Sr2MnO4 (I4/mmm): theory against experiment

Bulk modulus
- calculated, DFT-r2SCAN: 139 GPa
- calculated, r2SCAN+U: 138 GPa
- measured: 129 GPa (layered perovskite, quoted from earlier high-pressure experiment)

Volume
- calculated, PET-OMat-S (machine-learned potential): 13.38 Å³/atom
- calculated, DFT-PBE: 13.1 Å³/atom
- calculated, DFT-r2SCAN: 12.76 Å³/atom
- calculated, DFT-PBEsol: 12.54 Å³/atom
- calculated, r2SCAN+U: 12.81 Å³/atom
- calculated, CHGNet 0.3.0 (machine-learned potential): 13.42 Å³/atom
- calculated, SevenNet-0 (machine-learned potential): 13.39 Å³/atom
- calculated, DFT (LDA): 12.13 Å³/atom
- calculated, r2SCAN+rVV10: 12.63 Å³/atom
- calculated, vdW-DF: 13.58 Å³/atom
- calculated, MACE-MPA-0 (machine-learned potential): 13.58 Å³/atom
- calculated, SevenNet-l3i5 (machine-learned potential): 13.4 Å³/atom
- measured: 12.80 Å³/atom (diffraction)